Calculated properties

PET-OMAD-S (machine-learned potential) gives monoclinic AuCu3Sn4 [P2/m] a formation enthalpy of -0.10 eV atom⁻¹.
r²SCAN+rVV10 predicts that LuNbO4 [I41/amd] (remark: doubtful: it includes the strain energy of another functional's geometry) has a formation enthalpy of -3.44 eV atom⁻¹.
PET-OMat-S (machine-learned potential) predicts that monoclinic Fe6Co [C2/m] (under uniaxial strain of -1.5% in the [001] direction) has an E_strain of 2.043 meV per atom and a uniaxial tensile stress (negative in compression) of -3.941 GPa.
PBEsol predicts that monoclinic IrCoNi2Si4 [Pm] (lattice fixed to that of IrPdNi2Si4) has a density of states N(E) averaged over approximately E_F ± 0.2 eV of 0.353 states/eV per atom.
PBE predicts that zinc-blende cadmium sulphide [F-43m] (under 2 GPa) (remark: doubtful) has a static dielectric constant ε_0 of 9.7. As measured, CdS (wurtzite, P63mc) at ambient pressure has a static permittivity of 8.7 (298 K, clamped).
RPBE gives trigonal SiGe [P-3m1] (lattice fixed to that of SiSn) a calculated band-gap energy of 0.00 eV. Experiment gives Si0.5Ge0.5 (alloy, amorphous) an optical gap of 1.43 eV (film, hydrogenated a-Si,Ge:H, about 50 at.% Ge, magnetron sputtered, Tauc plot).
PET-OMAD-S (machine-learned potential) predicts that rhombohedral ZnZrSb2 [R3m] has a G_VRH of 2.51 GPa, a Young's modulus (Voigt–Reuss–Hill average) of 7.39 GPa, an elastic stiffness coefficient c11 of 47.94 GPa, an elastic stiffness coefficient c12 of 44.48 GPa, an elastic stiffness coefficient c13 of 36.75 GPa and an elastic stiffness coefficient c33 of 73.32 GPa.
PBE gives tetragonal TiSiC2 [P-4m2] an average volume per atom of 11.8 Å^3/atom.
PBE gives tetragonal GeZrO3 [P4mm] a formation enthalpy of -2.22 eV atom⁻¹.
LDA predicts that orthorhombic ScB2N3 [Fmm2] has a density of states N(E) averaged over approximately E_F ± 0.2 eV of 0.256 states/eV per atom.
r2SCAN predicts that tetragonal CuMnSb [I-4m2] (+2% equibiaxial strain in (100)) has a total magnetic moment per atom of 0.00 μB per atom.
PBEsol predicts that rhombohedral Zn5Se2Te3 [R3m] has a reciprocal of the direction-averaged inverse hole effective mass of 0.167 m_e.
PBE0@PBE gives tetragonal CdHgS2 [P-4m2] (under uniaxial strain of -2% in the [110] direction) a calculated minimum direct band gap of 1.820 eV.
rev-vdW-DF2 gives FeCl2 [C2/m] (+1.5% uniaxial strain along [010], other dimensions held) (remark: not the ground state) a highest spin magnetic moment among all atomic sites of 3.449 Bohr magnetons. When unstrained FeCl2 (hexagonal, R-3m) is measured, the ordered moment is 4.4 μB (for Fe, neutron diffraction).
PBEsol gives a nanosheet of Cr2Te2P (remark: not the ground state) a density of states N(E) averaged over approximately E_F ± 0.2 eV of 0.409 states/eV per atom, a spin polarisation of the electronic states near the Fermi level of 6.82 % and a highest spin magnetic moment among all atomic sites of 1.895 Bohr magnetons.
HSE06@PBE predicts that BN [P-6m2] (at 8 GPa) has a calculated band-gap energy of 5.55 eV. Experimentally, BN (P-6m2) at ambient pressure has an optical gap of 6.04 eV (deep-UV cryogenic micro-photoluminescence of the exciton).
PET-OMat-S (machine-learned potential) gives Ta3Co8Al [R3m] a formation enthalpy of -0.24 eV atom⁻¹.
PBE predicts that ZrTaC2 [R-3m] (remark: doubtful: it includes the strain energy of another functional's geometry) has a formation enthalpy of -0.85 eV atom⁻¹.
PBEsol gives CoNiSi4 [P4/mmm] (-1% biaxial strain in the (001) plane) an average volume per atom of 12.6 Å^3/atom.
PBEsol predicts that orthorhombic CrMo2CN2 [Imm2] has a density of states N(E) averaged over approximately E_F ± 0.2 eV of 0.551 states/eV per atom, a spin polarisation of the electronic states near the Fermi level of 29.35 % and a highest spin magnetic moment among all atomic sites of 2.209 Bohr magnetons.
r²SCAN+rVV10 predicts that MgCdCu2O4 [P4mm] (at 5 GPa) has a ΔV/V of -9.761 %.
PBE0 predicts that monoclinic Si4Ge3Sn [Cm] has a calculated minimum direct band gap of 1.474 eV.
RPBE predicts that rhombohedral RhCu3 [R-3m] (lattice fixed to that of NiCu3) has a density of states N(E) averaged over approximately E_F ± 0.2 eV of 0.634 states/eV per atom and a Fermi-surface average of v_F of 4.481 10⁵ m/s.
PBEsol gives PtAgCu2 [P2/m] (+2% biaxial strain in the (001) plane) a maximum distance from Pt to its first-shell neighbors of 2.820 Å and a strain perpendicular to the (001) plane of -1.639 %.
rev-vdW-DF2 predicts that hexagonal SnSiC2 [P-6m2] has an elastic stiffness coefficient c13 of 7.67 GPa, an elastic stiffness coefficient c33 of 25.90 GPa and an elastic stiffness coefficient c44 of 6.08 GPa.
PBEsol gives hcp potassium metal [P63/mmc] (remark: doubtful) an average volume per atom of 71.0 Å^3/atom. Experiment gives K (Im-3m) a volume of 72.23 Å³/atom (78 K, diffraction).
PBE+SOC predicts that a nanosheet of SnMgO2 (remark: doubtful) has an E_vac − E_CBM of 0.86 eV.
PBE predicts that monoclinic Si3CGe2 [Cm] (remark: doubtful: it includes the strain energy of another functional's geometry) has a formation enthalpy of 0.28 eV atom⁻¹.
PBEsol gives rock-salt VN [Fm-3m] (on the lattice of VC) an elastic stiffness coefficient c44 of 127.3 GPa, a highest spin magnetic moment among all atomic sites of 0.000 Bohr magnetons, a polycrystalline Poisson's ratio ν (Hill average) of 0.278, an aggregate compressional wave velocity V_P of 9.154 km/s, an isotropic aggregate V_S of 5.077 km/s and a Debye temperature from elastic wave velocities of 816.6 K. In the lab, VN (Fm-3m) shows a Poisson's ratio of 0.256 (film, VRH average of measured elastic constants). In the lab, VN (cubic, Fm-3m) shows a C44 of 138 GPa (epitaxial single-crystal film on MgO(001), 1.2 um thick, SAW velocity directional variation). In the lab, unstrained VN (NaCl type, Fm-3m) shows a Debye temperature of 527 K (298 K, diffraction, X-ray Debye-Waller factors).
r2SCAN gives Ca3TiCAs2 [P-6m2] a density of states N(E) averaged over approximately E_F ± 0.4 eV of 0.505 states/eV per atom and a highest spin magnetic moment among all atomic sites of 0.611 Bohr magnetons.
PBE gives orthorhombic WMoO6 [Amm2] (under uniaxial strain of -1.5% in the [010] direction) (remark: without LO-TO splitting) a highest phonon wavenumber at q = 0 (without LO–TO splitting) of 943 1/cm.
PBEsol gives Mg3ZnO4 [P4/mmm] a calculated band-gap energy of 2.62 eV.